DFT results

## hexagonal Ag$_{4}$Zr$_{3}$Ge$_{2}$ (P$\bar{6}$2m, no. 189), biaxially strained by -2% in the (0001) plane
PET-OMat-S (machine-learned potential) results
volume: 18.6 Å³ per atom

## monoclinic InNiPt$_{2}$ (C2/m, no. 12)
PET-OMat-S (machine-learned potential) results
volume: 15.7 Å³ per atom

## stannite Cu2CdSiTe4 (I-42m)
GGA-PBEsol results
volume: 27.4 Å³ per atom

## trigonal ZnHgCdS$_{3}$ (P3m1, no. 156)
PET-OMat-S (machine-learned potential) results
volume: 24.4 Å³ per atom

## hexagonal GaTi$_{6}$BSb (P$\bar{6}$, no. 174), external pressure of 4 GPa
SevenNet-0 (machine-learned potential) results
volume: 15.6 Å³ per atom

## YSc4AlN6 (C2)
SevenNet-l3i5 (machine-learned potential) results
volume: 11.7 Å³ per atom

## half-Heusler CoNbSb (F$\bar{4}$3m, no. 216)
LDA results
volume: 16.7 Å³ per atom

## orthorhombic Cr$_{2}$Co$_{2}$Ba$_{4}$O$_{9}$ (Fmm2, no. 42)
PBE+U results
volume: 15.3 Å³ per atom

## tetragonal In$_{2}$SbP (P$\bar{4}$m2, no. 115)
PBE+D3(BJ) results
volume: 30.1 Å³ per atom

## α-cristobalite silica, external pressure of 4 GPa
GGA-PBEsol results
volume: 12.1 Å³ per atom
experiment: SiO2 (P41212) at ambient pressure: volume = 14.11 Å³/atom (10 K, diffraction)

## monoclinic NaHTeO$_{4}$ (P2$_{1}$/c, no. 14)
r²SCAN results
volume: 13.4 Å³ per atom

## triclinic Cd$_{4}$S$_{2}$TeSe (P1, no. 1)
r²SCAN results
volume: 28.5 Å³ per atom

## rhombohedral TlCuO$_{2}$ (R$\bar{3}$m, no. 166)
GGA-PBE results
volume: 12.8 Å³ per atom

## rhombohedral InScN$_{2}$ (R$\bar{3}$m, no. 166)
SCAN results
volume: 12.0 Å³ per atom

## orthorhombic IrRuO$_{4}$ (Cmmm, no. 65)
vdW-DF2 results
volume: 11.5 Å³ per atom

## Hf2InC MAX phase (P63/mmc), -1.2% uniaxial strain along [1-100]
SevenNet-0 (machine-learned potential) results
volume: 17.8 Å³ per atom

## CsCl-type PdMn
GGA-PBE results
volume: 15.0 Å³ per atom
experiment: volume = 15.63 Å³/atom (diffraction)

## rhombohedral Ga$_{7}$As$_{2}$Sb$_{5}$ (R3m, no. 160)
GGA-PBE results
volume: 28.2 Å³ per atom

## hexagonal Hg$_{2}$AsF (P$\bar{6}$m2, no. 187)
GGA-PBE results
volume: 24.6 Å³ per atom

## rhombohedral chromium triiodide (CrI$_{3}$) (R$\bar{3}$, no. 148)
r2SCAN+rVV10 results
volume: 34.1 Å³ per atom

## monoclinic Ni$_{2}$PtFe$_{3}$ (C2/m, no. 12), biaxially strained by +3% in the (001) plane
EAM (force field) results
volume: 11.3 Å³ per atom

## rhombohedral Ni$_{2}$PdCo$_{2}$ (R$\bar{3}$m, no. 166), biaxially strained by -1% in the (0001) plane
EAM (force field) results
volume: 11.8 Å³ per atom

## orthorhombic V$_{2}$HfSi$_{6}$ (C222, no. 21)
PET-OMAD-S (machine-learned potential) results
volume: 13.6 Å³ per atom

## monoclinic InCu$_{2}$ScO$_{4}$ (C2/m, no. 12), biaxially strained by +3.6% in the (100) plane
GGA-PBEsol results
volume: 13.8 Å³ per atom

## alpha-tin, +1.5% uniaxial strain parallel to [111]
PET-MAD-S 1.6 (machine-learned potential) results
volume: 35.9 Å³ per atom
experiment: unstrained Sn (Fd-3m): volume = 34.19 Å³/atom (diffraction)

## tetragonal cadmium diarsenide (CdAs$_{2}$) (I4$_{1}$22, no. 98), biaxially strained by +1% in the (001) plane
r²SCAN results
volume: 25.8 Å³ per atom

## rhombohedral HfSSe (R3m, no. 160)
GGA-PBE results
volume: 24.9 Å³ per atom

## orthorhombic Sn$_{6}$Co$_{2}$Fe$_{4}$Y (Immm, no. 71)
GGA-PBE results
volume: 17.3 Å³ per atom

## rhombohedral Bi$_{3}$SbTe$_{6}$ (R3m, no. 160), biaxially strained by -2.4% in the (0001) plane
GFN1-xTB (tight binding) results
volume: 29.6 Å³ per atom

## cubic zirconia (ZrO$_{2}$) (Pa$\bar{3}$, no. 205), external pressure of 8 GPa
rigid-ion Morse (force field) results
volume: 11.4 Å³ per atom
experiment: ZrO2 (P21/c) at ambient pressure: volume = 11.73 Å³/atom (298 K, diffraction)

## tetragonal ZrCuBaO$_{4}$ (I4mm, no. 107)
GGA-PBEsol results
volume: 13.3 Å³ per atom

## cubic CrBa$_{2}$SeO$_{6}$ (Fm$\bar{3}$m, no. 225)
PBE+U results
volume: 13.2 Å³ per atom